r2SCAN+D3(BJ) gives Hg$_6$Se$_5$S in C2, #5 a volume of 26 Å³ per atom.

optPBE-vdW gives MgY$_2$Rh$_2$ in Immm, #71 (at 6 gigapascals) a volume of 20 Å³ per atom.

DFT-PBEsol predicts that ordered ZnS$_{0.25}$Se$_{0.25}$Te$_{0.5}$ in Cm, #8 (ε_[010] = +3%, uniaxial) has a volume of 25 Å³ per atom.

PET-OMAD-S (machine-learned potential) predicts that Ge3Si2C in I-4m2 (at 10 GPa) has a volume of 16 Å³ per atom.

PET-MAD-S 1.6 (machine-learned potential) gives ordered Mg$_{1.5}$Cd$_{0.5}$Pd$_3$Si in R3m, #160 a volume of 16 Å³ per atom.

SevenNet-l3i5 (machine-learned potential) gives MgSm₃Y₂ in P4/mmm, #123 a volume of 32 Å³ per atom.

DFT (LDA) predicts that BaWO$_4$ in P2$_1$/m, #11 has a volume of 14 Å³ per atom.

DFT-PBEsol gives W$_3$Zn$_2$CdAl$_6$ in Fmmm, #69 (remark: doubtful: it relaxed to a cell whose proportions differ from the given one's by over 8%) a volume of 15 Å³ per atom.

DFT-r2SCAN gives SbTe$_3$ in P4/mmm, #123 a volume of 32 Å³ per atom.

DFT-r2SCAN gives CaSnTe$_2$ in C2/m, #12 a volume of 33 Å³ per atom.

SCAN+rVV10 predicts that RbCdBiI$_6$ in P312, #149 has a volume of 45 Å³ per atom.

DFT (LDA) predicts that MgS in R3m, #160 has a volume of 22 Å³ per atom. When MgS (Fm-3m) is measured, the volume is 17.61 Å³/atom (diffraction).

DFT-r2SCAN gives In$_2$TiAlSb$_2$P$_2$ in P1, #1 a volume of 28 Å³ per atom.

rSCAN predicts that CaSc$_2$Au$_3$ in P4/mmm, #123 has a volume of 21 Å³ per atom.

DFT-HSE06 predicts that Cr$_2$Mn$_3$Al in P4/mmm, #123 (biaxially strained by -1.5% in the (001) plane) has a volume of 11 Å³ per atom.

DFT-PBEsol predicts that YInGe2O7 in C2 has a volume of 13 Å³ per atom.